Within DFT-r2SCAN, orthorhombic ordered Si₀.₅Ge₀.₂₅Sn₀.₂₅ [Fmm2] (at 3 GPa) is found to have an average volume per atom of 24.4 Å^3/atom.
Within OFR2, cubic Nb₆AlSn [Pm3̄] is found to have an average volume per atom of 17.7 Å^3/atom.
rock-salt ZrN [Fm-3m] (-3% biaxial strain in the (111) plane) was studied in DFT-PBEsol, where its average volume per atom equals 11.4 Å^3/atom. Measurements on unstrained ZrN (Fm-3m) find a volume of 11.99 Å³/atom (diffraction).
rhombohedral Pb₂SbI [R3̄m] was studied in DFT-HSE06, where its average volume per atom equals 36.2 Å^3/atom.
orthorhombic HfWPt₄ [Pmmm] was studied in DFT-PBEsol, where its average volume per atom equals 15.7 Å^3/atom.
orthorhombic Na₂GeBr₂Cl₂ [Cmmm] was studied in DFT (LDA), where its average volume per atom equals 24.4 Å^3/atom.
Within DFT-PBEsol, tetragonal LaIrAl₆ [P4/mmm] is found to have an average volume per atom of 19.2 Å^3/atom.
monoclinic Au₄CuIn [C2/m] was studied in DFT-r2SCAN, where its average volume per atom equals 17.2 Å^3/atom.
La3BiSe3 [C2/m] was studied in SevenNet-l3i5+D3(BJ) (machine-learned potential), where its average volume per atom equals 35.2 Å^3/atom.
Na2LiAs [P63/mmc] was studied in vdW-DF3-opt1, where its average volume per atom equals 21.1 Å^3/atom.
Within DFT-r2SCAN, MgZn3Te4 [P3m1] is found to have an average volume per atom of 29.8 Å^3/atom.
Within SCAN, rhombohedral Hf₂GaN [R3m] (at 2.5 GPa) is found to have an average volume per atom of 14.9 Å^3/atom.
tetragonal Pt₄Sn [I4/m] was studied in DFT-r2SCAN, where its average volume per atom equals 16.2 Å^3/atom.
monoclinic RbNaMgO₂ [C2/c] was studied in DFT-r2SCAN, where its average volume per atom equals 15.8 Å^3/atom.
Within DFT-PBEsol, Li2InCl3 [P-4m2] (at 4 GPa) is found to have an average volume per atom of 19.8 Å^3/atom.
Within DFT-PBEsol, Ag4Co [I4/m] is found to have an average volume per atom of 15.6 Å^3/atom.
orthorhombic ordered PbGe₀.₄Si₀.₆ [Imm2] was studied in DFT (LDA), where its average volume per atom equals 27.9 Å^3/atom.
Within SevenNet-0 (machine-learned potential), LaNb2Ru3 [P4/mmm] (+0.8% biaxial strain in the (100) plane) is found to have an average volume per atom of 18.1 Å^3/atom.
Within MS-PBEl, hexagonal ordered Zr₀.₅Ti₀.₅As [P6̄m2] is found to have an average volume per atom of 18.8 Å^3/atom.
Within DFT-HSE06, rhombohedral FrRb₂Ag₃P₂ [R3̄m] is found to have an average volume per atom of 30.5 Å^3/atom.
Sn6S5Se [P-3m1] was studied in MACE-MPA-0 (machine-learned potential), where its average volume per atom equals 25.6 Å^3/atom.
trigonal BaSrZn₂Si₂ [P3̄m1] was studied in PET-OMat-S (machine-learned potential), where its average volume per atom equals 25.8 Å^3/atom.
Within r²SCAN+D4, tetragonal ZnAlBO₄ [I4̄] is found to have an average volume per atom of 10.0 Å^3/atom.
rhombohedral YCd₂BiO₆ [R3] was studied in DFT-HSE06, where its average volume per atom equals 13.8 Å^3/atom.
triclinic Zn₂SnGePAs₃ [P1] was studied in r²SCAN+D3(BJ), where its average volume per atom equals 22.8 Å^3/atom.
hexagonal PtB₃ [P6̄m2] was studied in r²SCAN+SOC, where its average volume per atom equals 8.9 Å^3/atom.
Within DFT-r2SCAN, rhombohedral Zn₃S₂Se [R3m] (+4.5% biaxial strain in the (0001) plane) is found to have an average volume per atom of 21.9 Å^3/atom.
cubic Rb₂PdH₆ [Fm3̄m] (-1.6% uniaxial strain along [110]) was studied in PET-OMat-S+D3(BJ) (machine-learned potential), where its average volume per atom equals 16.4 Å^3/atom.
ferroelectric LiTaO3 [R3c] was studied in PET-OMat-S (machine-learned potential), where its average volume per atom equals 10.8 Å^3/atom. As measured, it has a volume of 10.56 Å³/atom (diffraction).
tetragonal TiIrAg₂ [P4/mmm] was studied in DFT-r2SCAN, where its average volume per atom equals 15.9 Å^3/atom.
tetragonal Zr₂Ru₃In [P4/mmm] was studied in DFT-PBEsol, where its average volume per atom equals 16.7 Å^3/atom.
Within r²SCAN+D3(BJ)-ATM, BaMgAu2V2O8 [P-3] is found to have an average volume per atom of 13.6 Å^3/atom.